Calculated properties

r2SCAN run on hexagonal SrPdTe (space group P6_3/mmc, No. 194), iodine replacing tellurium (I_{Te}), site fraction 1/18 finished: lattice parameter a = 4.656 angstrom, c lattice constant = 8.534 angstrom, ⟨d⟩ from the doped site to its 3 NNs = 2.785 angstrom, volume change per atom = 0.446 %
PET-OMAD-S (machine-learned potential) run on monoclinic Y2Sc2AlN5 (space group C2/m, No. 12) finished: polycrystalline shear modulus in the Voigt-Reuss-Hill approximation = 122.2 GPa, modulus of elasticity (Hill average) = 299.6 GPa, polycrystalline Poisson's ratio ν (Hill average) = 0.226, polycrystalline P-wave velocity = 8.236 km s⁻¹, shear sound speed (polycrystalline) = 4.899 km s⁻¹, Debye temperature (elastic) = 707.3 K
r2SCAN run on Fe8Al5ZnGe2 (space group I4mm), far pair finished: N(E) within ~0.4 eV of EF = 0.635 states/eV per atom, spin polarization near EF = -17.23 %, net spin magnetisation per cell = 18.36 μB, maximum site-projected spin moment = 2.639 μB
PET-MAD-S 1.6 (machine-learned potential) run on orthorhombic NbRh (space group Pmma, No. 51), (100) face, thickness t = 6.8 Å finished: E_surf = 2.33 J m⁻²
SevenNet-0 (machine-learned potential) run on triclinic Ir2RhSn4 (space group P1, No. 1) finished: alloy formation enthalpy from the C2/m parent compounds Rh3Sn4 and Ir3Sn4 = -3.341 meV/atom
PET-OMat-S (machine-learned potential) run on tetragonal PtPdAgGa (space group P4mm, No. 99), tin replacing gallium (Sn_{Ga}), site fraction 1/8 finished: ΔE_sub = 0.90 eV
HSE06 run on cubic ZrIrCuAl (space group F-43m, No. 216), (110) face, thickness t = 4.4 Å finished: N(E) within ~0.2 eV of EF = 0.657 states/eV per atom
SevenNet-0 (machine-learned potential) run on orthorhombic Ba3CaRu4O12 (space group Amm2, No. 38) finished: shear sound speed (polycrystalline) = 2.698 km s⁻¹, Debye temperature (elastic) = 382.8 K
vdW-DF run on monoclinic ZrTiNbN3 (space group C2/c, No. 15), neutral zirconium on the niobium site (Zr_{Nb}), 36-atom supercell finished: N(E) within ~0.4 eV of EF = 0.417 states/eV per atom
r2SCAN run on CrGeO4 (space group I41md), neutral Ge vacancy, 36-atom cell, from the pure elements (remark: doubtful) finished: E_form = 8.04 eV
PET-OMat-S+D3(BJ) (machine-learned potential) run on orthorhombic Au2AlGaS4 (space group I222, No. 23) finished: atomic volume = 21.0 Å^3/atom
r2SCAN+SOC run on orthorhombic Ca2Pd2Ag (space group Immm, No. 71), (100) face, thickness t = 6.7 Å (remark: doubtful: it includes the strain energy of another functional's geometry) finished: E_surf = 1.04 J m⁻²
PBEsol run on cubic NdN (neodymium nitride) (space group Fm-3m, No. 225) finished: N(E) within ~0.2 eV of EF = 3.444 states/eV per atom, avg. Fermi velocity vF = 0.453 10⁵ m/s, spin polarization near EF = 97.47 %, maximum site-projected spin moment = 2.831 μB [measured: ordered moment 2.69 μB (for Nd, powder neutron diffraction)]
LDA run on SnSeTe, In substituting for Sn in a sheet, 1 in 8 (remark: doubtful) finished: work function = 5.67 eV
PBEsol run on La3HfBi5 (space group P63/mcm), Sr substituting for La, 1 in 12 finished: N(E) within ~0.4 eV of EF = 0.357 states/eV per atom
r2SCAN run on monoclinic Cu2NiAg3Al2 (space group Pm, No. 6) finished: atomic volume = 14.2 Å^3/atom
r2SCAN run on rhombohedral Sr4Pt2Au (space group R-3m, No. 166), (10-11) face, thickness t = 8.8 Å finished: work function = 2.63 eV
PBEsol run on orthorhombic Hf4C3O (space group Cmmm, No. 65), boron replacing carbon (B_{C}) (site 1 of 2), site fraction 1/12 finished: N(E) within ~0.4 eV of EF = 0.229 states/eV per atom
PBEsol run on VRhAs, thin (100)-oriented layer, about 12 Å thick, with antimony in place of the outermost arsenic (remark: doubtful) finished: work function = 4.15 eV
r2SCAN run on monoclinic ordered Hg0.6Zn0.4Se (space group Cm, No. 8), neutral mercury on the selenium site (Hg_{Se}) (site 4 of 5), 30-atom supercell, elemental reference states finished: E_form = 1.65 eV
PBEsol run on tetragonal LuCuAs2 (space group P4/nmm, No. 129), (100) face, thickness t = 5.7 Å finished: work function = 4.52 eV
r2SCAN+D3(BJ) run on monoclinic At2Br (space group C2, No. 5), two-dimensional (2D) nanosheet, 3-layer-thick film finished: cleavage energy = 0.22 J m⁻²
r2SCAN run on tetragonal HfTa3C4 (space group I4/mmm, No. 139), niobium replacing tantalum (Nb_{Ta}) (site 1 of 2), site fraction 1/12 finished: ΔE_sub = 0.08 eV
SevenNet-0 (machine-learned potential) run on cubic MgFeIr2 (space group Fm-3m, No. 225) (remark: without LO-TO splitting) finished: highest phonon wavenumber at q = 0 (without LO–TO splitting) = 358 cm-1
LAK run on cubic CdO (cadmium oxide) (space group Pm-3n, No. 223), (110) face, thickness t = 8.8 Å (remark: doubtful: it includes the strain energy of another functional's geometry) finished: E_surf = 0.65 J m⁻² [measured: CdO (Fm-3m): mean surface energy 0.5 J/m² (rough surface enthalpy from heat of dissolution of powder, heat of solution calorimetry)]
r2SCAN run on Ti9InAl2 (space group P4/mmm), neutral Ti vacancy (site 2 of 4), 24-atom cell, from the pure elements finished: E_form = 2.31 eV
PBEsol run on monoclinic Ge4Sn2STe5 (space group Cm, No. 8) finished: atomic volume = 26.6 Å^3/atom
HSEsol run on hexagonal Ca5Bi3 (space group P6_3/mcm, No. 193), arsenic replacing bismuth (As_{Bi}), site fraction 1/12 finished: N(E) within ~0.4 eV of EF = 0.227 states/eV per atom
LDA run on tetragonal ordered AlAs0.2Sb0.8 (space group I-4, No. 82), neutral aluminum vacancy (V_{Al}) (next to 4 Sb), 40-atom supercell, elemental reference states (remark: doubtful: it includes the strain energy of another functional's geometry) finished: E_form = 2.82 eV
TM run on cubic ZrTiMoPd (space group F-43m, No. 216) finished: N(E) within ~0.4 eV of EF = 0.608 states/eV per atom
r2SCAN+SOC run on BaYZn2Ge2 (space group P-3m1), (11-20) surface, 8.5 Å film (remark: doubtful: it includes the strain energy of another functional's geometry) finished: E_surf = 0.97 J m⁻²
SevenNet-0 (machine-learned potential) run on Co2NiAl5 (space group I4mm), (100) surface, 4.0 Å film finished: E_surf = 1.39 J m⁻²